First-principles data

Compound; Space group; expt.; Functional; Remark; Result
Al4BAs3Sb2; R3m; -; MS-PBEl; doubtful: it includes the strain energy of another functional's geometry; ΔEf -0.09 eV atom⁻¹
Ti2Pd; Fmmm; Ti2Pd (I4/mmm): volume 16.00 Å³/atom (diffraction); DFT (r2SCAN); -; atomic volume 15.9 A^3/atom